crystal & space group & system & functional & volume [Å³ per atom] & measured \\
\hline
normal spinel Mg$_2$TiO$_4$ & - & - & PBEsol & 11 & - \\
orthorhombic ZrPtSi & Pnma & (001) plane strained biaxially by -3% & MACE-MPA-0 (machine-learned potential) & 16 & unstrained ZrPtSi (Pnma): volume 16.17 Å³/atom (295 K, diffraction) \\
cubic perovskite LaAlO$_3$ & - & - & PBEsol & 11 & volume 11.08 Å³/atom (diffraction) \\
hexagonal CO$_2$ & P6$_2$22 & under 9 GPa pressure & r2SCAN+D3(BJ)-ATM & 8 & CO2 (Pa-3) at ambient pressure: volume 14.82 Å³/atom (150 K, diffraction) \\
cubic NaAg$_3$I$_4$ & P-43m & (001) plane strained biaxially by -1.5% & PET-MAD-S 1.6 (machine-learned potential) & 37 & - \\
In4S5Se & C2 & +0.5% uniaxial strain along [100] & LDA & 22 & - \\
tetragonal Lu$_6$ZnSnC$_2$ & P4/mmm & - & PET-MAD-S 1.6 (machine-learned potential) & 21 & - \\
B20 CoSi & P213 & - & PBEsol & 11 & - \\
tetragonal NaLaHf$_2$O$_6$ & I-42m & - & PBE & 13 & - \\
hexagonal ScNbSe$_4$ & P-6m2 & - & vdW-DF & 26 & - \\
orthorhombic BaSnO$_3$ & Imma & initial structure: Imma & rigid-ion Morse (force field) & 14 & BaSnO3 (Pm-3m): volume 13.87 Å³/atom (diffraction) \\
TaSiGeC & R3m & - & WC & 17 & - \\
tetragonal Ba$_2$ZrNbO$_6$ & P4/mmm & - & SevenNet-l3i5 (machine-learned potential) & 15 & - \\
trigonal CaZnO$_2$ & P3m1 & - & SevenNet-l3i5 (machine-learned potential) & 15 & - \\
trigonal ZrMo$_3$N$_4$ & P-3m1 & under 6 GPa pressure & PET-OMat-S (machine-learned potential) & 10 & - \\
orthorhombic NbMoTiVSi$_4$ & Pmm2 & - & LDA & 14 & - \\
hcp Y & - & ε_[11-20] = +0.75%, uniaxial & MEAM (force field) & 33 & unstrained Y (P63/mmc): volume 33.01 Å³/atom (diffraction) \\
hexagonal Mo$_2$SSe$_3$ & P-6m2 & (0001) plane strained biaxially by -1.5% & PBE+D3(BJ) & 19 & - \\
orthorhombic Sn$_2$GeSi & Pmm2 & (100) plane strained biaxially by +1.5% & GFN1-xTB (tight binding) & 28 & - \\
beta-Sn3N4 & P63/m & -1.5% uniaxial strain along [0001] & r2SCAN & 17 & - \\
B1 InN & - & (001) plane strained biaxially by +2.4% & RPBE & 14 & unstrained InN (P63mc): volume 15.39 Å³/atom (diffraction) \\
cubic WO$_3$ & Pm-3m & (001) plane strained biaxially by -1% & PBE & 14 & unstrained WO3 (P21/c): volume 13.24 Å³/atom (diffraction) \\
α-quartz GeO2 & P3121 & - & PBE & 14 & volume 13.54 Å³/atom (298 K, diffraction) \\
lithium formate monohydrate (LiCH$_3$O$_3$) & - & (001) plane strained biaxially by -0.5% & PBE+D3(BJ) & 10 & - \\